Calculated properties

According to DFT (r2SCAN), Ga3Ge2O14Sr3Ta in P321, No. 150 has a static dielectric constant κ of 13.9.
At the DFT (r2SCAN) level, aluminum phosphate in P21, No. 4 shows a static dielectric constant κ of 3.8. When AlPO4 (phase not stated) is measured, the static permittivity is 3 (microwave dielectric ceramic).
According to r2SCAN and r2SCAN+rVV10, the barium lanthanum indium selenide Ba2LaInSe5 in Cmc21, No. 36 has a static dielectric constant κ of 13.4.
According to r2SCAN+U and HSE06, NH4NaMnP2O7·3H2O in Cc, No. 9 has a static dielectric constant κ of 6.6.
At the r2SCAN and r2SCAN+rVV10 level, MgCd4Se5 in R3m shows a static dielectric constant κ of 9.1.
At the DFT (r2SCAN) level, BaY4Si5O17 in P21/m shows a static dielectric constant κ of 9.7.
At the DFT (r2SCAN) level, NaO8S2Tm in P21/m, No. 11 shows a static dielectric constant κ of 7.2.
According to r2SCAN and r2SCAN+rVV10, the magnesium aluminum sulfide Mg2Al2S5 in P-3m1, No. 164 has a static dielectric constant κ of 8.6.
At the DFT (r2SCAN) level, O6Sr2TeZn in C2/m, No. 12 shows a static dielectric constant κ of 16.9. In the lab, it shows a static permittivity of 14.1 (powder).
According to DFT (r2SCAN), BrNZn2 in Pna21, No. 33 has a static dielectric constant κ of 20.8.
At the r2SCAN+U and HSE06 level, chromium phosphate in Imma, No. 74 shows a static dielectric constant κ of 6.2.
According to r2SCAN+U and HSE06, the barium chromium molybdenum oxide Ba2CrMoO6 in I4/mmm, No. 139 has a static dielectric constant κ of 24.3.
At the r2SCAN+U and HSE06 level, FeO6TeY in P-31c, No. 163 shows a static dielectric constant κ of 13.7.
At the r2SCAN+U and HSE06 level, Mn4B2S6O25 in P-3 shows a static dielectric constant κ of 6.5.
According to DFT (r2SCAN), Ag2S4SiSr in I222, No. 23 has a static dielectric constant κ of 12.3.
At the r2SCAN+U and HSE06 level, Br2Cs2MnO6V2 in Cmm2, No. 35 shows a static dielectric constant κ of 13.0.